DFT results

Al2PTaO8 [No. 65]; LDA (remark: doubtful); conduction-band effective mass: 0.88 m_e
SrRh2Sn2 [No. 139], at the lattice parameters of SrAg2Sn2; LDA; calculated VBM–CBM gap: 0.00 eV
AuAg2Zn [C2/m]; GGA-PBEsol; cell volume per atom: 16.0 Å^3/atom
LaIn2BiTe4 [P2/m]; LDA; cell volume per atom: 33.1 Å^3/atom
Ga4PAs2Sb [No. 115]; r²SCAN; transverse acoustic velocity vT in polycrystalline form: 2.954 km s⁻¹; ΘD (elastic): 340.3 K
SrCdSn2O6 [R3]; TASK; conduction-band effective mass: 0.27 m_e
Ba2SrW2O9 [No. 166]; GGA-PBEsol; lowest ω_opt(Γ) (< 0 if imaginary): 17.15 1/cm; orientationally averaged electronic relative permittivity εr,∞: 4.937; long-wavelength refractive index n∞ averaged over polarisation directions: 2.222; double refraction (ne − no): -0.139
MoRh3Ga2 [No. 123]; HSEsol; cell volume per atom: 13.4 Å^3/atom
ordered AlP0.25As0.75 [No. 156], at the lattice parameters of Ga4PAs3; HISS; calculated minimum direct band gap: 3.035 eV
SrGa2P2 [R-3m]; GGA-PBEsol (remark: without LO-TO splitting); highest-frequency Γ mode without LO–TO splitting: 306 1/cm
PbSi2Ge3 [No. 156], at the lattice parameters of SnSi2Ge3; LAK; density of states within about 0.4 eV of the Fermi energy: 0.158 states/eV per atom
NaLi2BrI2 [No. 139], pressure: 3 GPa; DD-r2SCANH; calculated minimum direct band gap: 6.836 eV
Y2Ge2O7 [No. 12], (001) biaxial strain, ε = +2%; CHGNet 0.3.0+D3(BJ) (machine-learned potential) (remark: without LO-TO splitting); highest-frequency Γ mode without LO–TO splitting: 852 1/cm
In4NSb3 [No. 156]; r2SCAN+SOC; density of states within about 0.2 eV of the Fermi energy: 0.150 states/eV per atom
Te4AsP3Se2 [Cm]; r2SCAN+D3(BJ) (remark: without LO-TO splitting); highest-frequency Γ mode without LO–TO splitting: 310 1/cm
BiSb3O8 [No. 5], (001) biaxial strain, ε = +3%; r²SCAN; lowest ω_opt(Γ) (< 0 if imaginary): 50.81 1/cm; orientationally averaged electronic relative permittivity εr,∞: 4.926; long-wavelength refractive index n∞ averaged over polarisation directions: 2.220
Ba2MgB2O6 [No. 166]; GGA-PBEsol (remark: without LO-TO splitting); highest-frequency Γ mode without LO–TO splitting: 1220 1/cm
GaAl2PAs2 [No. 119], +2% strain applied along the [001] axis; SCAN; calculated minimum direct band gap: 1.749 eV
TaMo5 [No. 10]; r²SCAN; lattice parameter a: 4.480 Å; unit-cell parameter b: 4.486 Å; c lattice constant: 5.269 Å; ρ_calc: 11.45 g/cm^3; average nearest-neighbour interatomic distance: 2.735 Å; mean separation ⟨d⟩ between tantalum and its 8 closest neighbors: 2.758 Å
Mn3MoRu2 [P4/mmm]; PET-OMat-S (machine-learned potential); cell volume per atom: 13.6 Å^3/atom
HgZnSTe [No. 24], +1.5% strain along [001], no Poisson relaxation; r²SCAN; energy difference ΔE with respect to the unstrained lattice: 1.326 meV atom⁻¹; σ_uniaxial (tensile > 0): 1.044 GPa
A15 V3Ga; HSE06; ΔEf: -0.22 eV/atom
SnS2 [No. 140]; PET-OMat-S (machine-learned potential); cell volume per atom: 23.0 Å^3/atom
L21 YAu2In; LDA; cell volume per atom: 19.8 Å^3/atom [measured: volume 20.58 Å³/atom (diffraction)]